Computed values

Task: estimate the HSE06 result for Tl2HfF6 (space group No. 164).
Answer: calculated least direct gap 6.31 eV, density 6.99 g/cm³ and energy above competing phases 10 meV/atom

Q: What does r2SCAN give for BaRu2O6 (space group Amm2)?
A: The calculated least direct gap is 0.57 eV.

Q: What does r2SCAN+U give for BeFeF5 (space group No. 15)?
A: The calculated least direct gap is 4.16 eV.

Q: What does HSE06 give for Na5In2Te6 (space group No. 36)?
A: The calculated least direct gap is 1.71 eV.

Task: estimate the HSE06 result for CdSb2 (space group No. 98).
Answer: calculated least direct gap 0.75 eV

Task: estimate the r2SCAN+U result for K2AgCoF6 (space group No. 12).
Answer: calculated least direct gap 0.67 eV

Task: estimate the r2SCAN result for Rb2Os2O9 (space group R-3m).
Answer: calculated least direct gap 1.84 eV

Q: What does r2SCAN give for ordered NiSe0.5S0.5 (space group No. 187)?
A: The calculated least direct gap is 0.65 eV.

Task: estimate the HSEsol result for Li4GeSe4 (space group No. 121).
Answer: calculated least direct gap 3.38 eV and density 3.44 g/cm³

In experiments on Li2In2GeSe6 (Cc), the band gap is 2.3 eV.
Q: What does r2SCAN+rVV10 give for Li2In2GeSe6 (space group No. 9)?
A: The calculated least direct gap is 1.63 eV.

Task: estimate the r2SCAN+rVV10 result for Tl2HgO2 (space group P-3m1).
Answer: calculated least direct gap 2.13 eV

When RbCuZrSe3 (Cmcm) is measured, the band gap is 0.95 eV (diffuse reflectance).
Task: estimate the HSE06 result for RbCuZrSe3 (space group No. 63).
Answer: calculated least direct gap 1.02 eV